ISbTe [P21/m, monoclinic]; r2SCAN+D3(BJ); highest phonon frequency at q = 0 for the cell used in the calculation 178.4 cm^-1
Nb3Ta4 [P6/mmm, hexagonal]; HSE06; C44 43.50 GPa; highest phonon frequency at q = 0 for the cell used in the calculation 322.8 cm^-1; ν (Hill average) 0.384; polycrystalline longitudinal elastic wave velocity vl 4.484 km s⁻¹; transverse elastic wave velocity in the polycrystal 1.943 km s⁻¹; ΘD (elastic) 247.6 K
Ta5Mo2 [R-3m]; r2SCAN+D3(BJ)-ATM; DOS near EF (about ±0.2 eV) 0.932 states/eV per atom
Ba2ZnWO6 [Fm-3m], +1.2% biaxial strain in the (110) plane; r2SCAN+SOC; E_strained − E_unstrained 3.133 meV/atom; mean in-plane stress σ∥ (positive = tensile) 3.061 GPa
AlCrMn [P4/nmm, tetragonal]; r2SCAN; DOS near EF (about ±0.2 eV) 0.784 states/eV per atom; shear modulus (VRH average) 135.8 GPa; aggregate Young's modulus Y (VRH) 335.2 GPa; C11 382.7 GPa; C12 116.2 GPa; C13 144.2 GPa
BaAg2Te2 [I4/mmm]; r2SCAN-L; calculated bandgap 1.20 eV
Mg3SeTe3Zn [Cm, monoclinic], biaxially strained by +0.75% in the (100) plane; PET-OMAD-S (machine-learned potential); lowest zone-centre optic mode frequency (negative when imaginary) 34.92 cm^-1
alpha-PtTi; LDA (remark: doubtful: it includes the strain energy of another functional's geometry); enthalpy of formation -0.93 eV/atom
PdPt3Zn4 [P4/mmm, tetragonal]; PBEsol; volume per atom 13.9 A^3/atom
Al6Ga2Ru [P-62m, hexagonal]; rev-vdW-DF2; DOS near EF (about ±0.2 eV) 0.269 states/eV per atom
SrIr2O6 [P-31m]; MACE-MPA-0 (machine-learned potential); incompressibility 83 GPa
stannic oxide (SnO2) [I4/m, tetragonal], in the PbO2 lattice; r2SCAN (remark: without LO-TO splitting); ω_max(Γ) 607 cm^-1 [experiment: unstrained SnO2 (rutile, P42/mnm): highest zone-centre phonon 779.2 cm⁻¹ (powder, Raman)]
BeCdSSe [Pmc21, orthorhombic]; HSE06; calculated minimum direct band gap 2.993 eV
CoPTi2 [Amm2, orthorhombic]; r2SCAN; volume per atom 13.7 A^3/atom
L12 CrNi3; MS-PBEl; net magnetization 0.55 μB/atom
CoMoTiV [F-43m, cubic]; PBEsol; intrinsic resistivity at 300 K 20.8 uOhm cm
MgGeN2 [I-42d]; PBEsol; C13 135.8 GPa; C33 176.3 GPa; C44 134.8 GPa; ν (Hill average) 0.284; polycrystalline longitudinal elastic wave velocity vl 7.693 km s⁻¹; transverse elastic wave velocity in the polycrystal 4.228 km s⁻¹
Ga3Ir2Ti3 [P-62m, hexagonal]; HSEsol; DOS near EF (about ±0.2 eV) 0.178 states/eV per atom
AgS2Y [P-3m1, trigonal]; HSE06; calculated bandgap 2.44 eV
Cl5FTiZr [I4mm, tetragonal]; PBEsol+DMFT (remark: not the ground state); largest persistent d-electron local moment in the paramagnet 1.920 μ_B; maximum instantaneous local moment of a d shell 2.072 μ_B
CsRbK2OI2 [I4mm]; PBEsol (remark: without LO-TO splitting); ω_max(Γ) 263 cm^-1
Hf3Ta3Sn2 [R32]; HSEsol; volume per atom 19.7 A^3/atom
BaCa4O5 [C2/m, monoclinic]; r2SCAN; lowest zone-centre optic mode frequency (negative when imaginary) 86.64 cm^-1
S5SeSn6 [C2/m, monoclinic]; r2SCAN; lowest zone-centre optic mode frequency (negative when imaginary) -82.23 cm^-1
GaGe2SbSe5 [P3m1, trigonal], in the ScGe2SbSe5 lattice; LDA; DOS near EF (about ±0.2 eV) 0.282 states/eV per atom
Ag2AsO8PSr2 [Amm2, orthorhombic]; r2SCAN; enthalpy of formation -2.09 eV/atom
dicopper tin trisulfide (Cu2SnS3) [Imm2, orthorhombic], at 3 GPa; HSE06 (remark: doubtful); calculated minimum direct band gap 0.675 eV
Ge7Sn [I-42m, tetragonal]; PBEsol; DOS near EF (about ±0.2 eV) 0.030 states/eV per atom
Nb5Ta [C2/m, monoclinic]; PBEsol; lowest zone-centre optic mode frequency (negative when imaginary) 107.7 cm^-1
Pb2SnBr6 [R-3m]; r2SCAN+rVV10; hole conductivity effective mass (directional harmonic mean) 2.142 m_0
AlMn2Mo [Fm-3m, cubic], biaxially strained by -4.5% in the (001) plane; r2SCAN (remark: doubtful); lowest zone-centre optic mode frequency (negative when imaginary) 169.7 cm^-1
ZrTiO4 [C2], -1.5% biaxial strain in the (001) plane; DD-PBE0; calculated bandgap 4.32 eV [experiment: unstrained ZrTiO4 (alloy, Pbcn): band gap 3.65 eV (diffuse reflectance at room temperature)]